Calculated properties

Formula	Space group	measured	Theory	Volume [Å³/atom]
Nb6C5N	#162	-	AM05	11.0
hexagonal germania	-	volume 13.53 Å³/atom (diffraction)	PBE	14.4